In experiments on ZnTe (F-43m), the band gap is 2.26 eV. In experiments on ZnTe (cubic, F-43m), the band gap is 2.25 eV (300 K). Calculations on ZnTe (space group P-3m1, No. 164) with r2SCAN+rVV10 yield a theoretical least direct gap of 1.25 eV and a theoretical band gap with spin-orbit coupling of 0.97 eV.

With r2SCAN, we obtain for CaMn2As2 (space group P-3m1, No. 164) a theoretical least direct gap of 1.23 eV.

Calculations on β-HfNBr with r2SCAN+rVV10 yield a theoretical least direct gap of 2.74 eV and a theoretical band gap with spin-orbit coupling of 2.08 eV.

With r2SCAN, we obtain for Ca3CoIrO6 (space group R-3c, No. 167) a theoretical least direct gap of 0.40 eV.